Simulation summary

HfSnS4 (space group P2_1/m), 2D slab, 1-layer slab
functional: DFT-LDA
ionization potential: 6.74 eV

La2AsSe (space group Pmmn)
functional: r2SCAN meta-GGA
density of states within about 0.4 eV of the Fermi level: 0.392 states/eV per atom

Sc3Pd2Zn, (110)-oriented film, slab thickness of about 9 Å
functional: GGA-PBEsol
lattice constant a: 4.656 Å
lattice constant b: 9.720 Å
mean distance to the nearest neighbour: 2.736 Å
height between the outermost atoms: 7.075 Å

TaW3Se5Te3 (space group P3m1), neutral V_Se defect (site 2 of 5), 48-atom cell, chemical potentials of the pure elements
functional: rVV10
formation energy: 3.44 eV

Mg6SiO8 (space group Fm-3m)
functional: HLE16
calculated widest gap near the Fermi level: 6.338 eV
calculated gap between filled and empty levels: 6.338 eV

LiMgInO3 (space group Imm2)
functional: HSE06 hybrid DFT
formation energy: -2.14 eV per atom

NaLiV2Se3S (space group C2/m)
functional: HSE06 hybrid DFT
energy of mixing from NaLiV2S4 and NaLiV2Se4 in the P-3m1 structure: 8.773 meV/atom

CsNa2F3 (space group Immm), (010) surface, 11.4 Å film
functional: GGA-PBEsol
electron affinity: 1.00 eV

Sr3Fe2PbO9 (space group P-3m1)
functional: r2SCAN meta-GGA
net magnetic moment: 0.53 μB per atom

HfZr2S6 (space group P-31m), sheet, 1 layer
functional: rev-vdW-DF2
cleavage energy: 0.32 J/m²

Sr3Nb4O12 (space group Im-3), neutral V_Sr defect, cell size N_atoms = 38
functional: optB88-vdW
density of states within about 0.4 eV of the Fermi level: 0.151 states/eV per atom

LaAu4 (space group I4/mmm)
functional: GGA-PBEsol
remark: without LO-TO splitting
highest zone-center phonon frequency: 175 cm⁻¹

BaH4P2O8 (space group Pccn), neutral V_H defect (site 2 of 2), 60-atom cell, chemical potentials of the pure elements
functional: GGA-PBEsol
remark: doubtful: the cell isn't fully relaxed
formation energy: 3.21 eV

Ti2ZnSn (space group I4/mmm), (100) surface plane, 8.0 Å thick film
functional: MS1
remark: doubtful: it includes the strain energy of another functional's geometry
surface energy: 1.56 J/m²

LaCoGe3 (space group I4mm)
functional: r²SCAN+rVV10
volume: 18.4 Å³ per atom
lab value: volume 18.67 Å³/atom (diffraction)

Y2Ir3AuSi4 (space group C222)
functional: GGA-PBEsol
lattice constant a: 5.815 Å
lattice constant b: 5.826 Å
lattice constant c: 9.914 Å